Computed values

MgCdS2 [I-42d, No. 122] by GGA-PBEsol -> lowest zone-center optical phonon frequency (negative if imaginary) 63.18 cm⁻¹
Ti3VO8 [C2/m, No. 12], under biaxial strain of -0.75% in the (100) plane by GGA-PBEsol -> volume 10 Å^3/atom
RuCrCl6, two-dimensional (2D) nanosheet by GGA-PBE -> magnetic moment per atom 0.5 Bohr magnetons per atom
Ge3Si11 [R3m, No. 160], uniaxially strained by +1% along [0001] by revTPSS -> strain energy 1.068 meV/atom, σ_uniaxial (tensile > 0) 1.687 GPa
MgScAlO4 [R3m, No. 160], uniaxially strained by +1.6% along [11-20], zero transverse strain by SevenNet-l3i5 (machine-learned potential) -> strain energy 2.173 meV/atom, σ_uniaxial (tensile > 0) 3.888 GPa
HgZn4Se4Te [Imm2, No. 44], under biaxial strain of -1.2% in the (001) plane by PET-OMAD-S (machine-learned potential) -> strain energy 1.393 meV/atom, ⟨σ∥⟩ (tension positive) -0.758 GPa
CuFeF4 [Cmmm, No. 65] by GGA-PBEsol -> length of lattice vector a 6.619 Å, unit-cell parameter b 6.844 Å, unit-cell parameter c 3.110 Å, density 4.606 g/cm³, mean distance to the closest neighbouring atom 1.993 Å
MnP-type zirconium monotelluride, uniaxially strained by -0.5% along [100] by GGA-PBEsol -> density of electronic states g(E) within roughly 0.2 eV on either side of the Fermi level 0.419 states/eV per atom
Pt3PdSi4 [Pm, No. 6] by r2SCAN+rVV10 -> density of electronic states g(E) within roughly 0.2 eV on either side of the Fermi level 0.228 states/eV per atom
rutile nickel fluoride, under biaxial strain of +3% in the (001) plane by LDA (remark: doubtful) -> lowest zone-center optical phonon frequency (negative if imaginary) 121.2 cm⁻¹
SnSiN2O [Cc] by GGA-PBE (remark: doubtful) -> harmonic mean of the directional hole effective masses 3.616 m_e
Ge3S2Se [P-3m1, No. 164] by GGA-PBEsol -> volume 20 Å^3/atom
GaAl3O6 [R3, No. 146] by GW (G0W0@PBE) -> computed VBM–CBM gap 7.0 eV; vs experimental value: GaAl3O6 (alloy, R-3c): band gap = 7.88 eV (film, XPS energy-loss onset)
α-vanadium pentoxide by MACE-MPA-0+D3(BJ) (machine-learned potential) -> volume 13 Å^3/atom; vs experimental value: volume = 12.80 Å³/atom (292 K, diffraction)
tetragonal PbTiO3 [P4mm], -2.25% uniaxial strain along [001], other dimensions held by LDA -> computed VBM–CBM gap 1.8 eV
BaCdPF [P4/nmm, No. 129] by GGA-PBEsol -> ΔEf -1.8 eV atom⁻¹